Simulation summary

| Crystal | Symmetry | Case | lab value | Method | Result |
|---|---|---|---|---|---|
| SrMgCuBi2 | P3m1 | - | - | RPBE | calculated band gap 0.00 eV |
| CuMnO2 | P-1 | at 4.5 GPa | CuMnO2 (crednerite, C2/m) at ambient pressure: density = 5.3 g/cm³; CuMnO2 (triclinic distorted delafossite, C-1 setting, P-1): a = 5.575, b = 2.88, c = 5.893 Å (2 K, neutron powder diffraction, on the paper's own axes) | PBE | lattice constant a 2.860 Å; lattice constant b 3.086 Å; lattice constant c 5.906 Å; density 5.523 g/cm³; mean distance to the nearest neighbour 1.858 Å |
| InGaNSb | R3m | - | - | PBEsol | volume 21.4 Å³/atom |
| TaV4WC6 | P-6 | +1.6% biaxial strain in the (0001) plane | - | r2SCAN+rVV10 | density of states within about 0.4 eV of the Fermi level 0.844 states/eV per atom |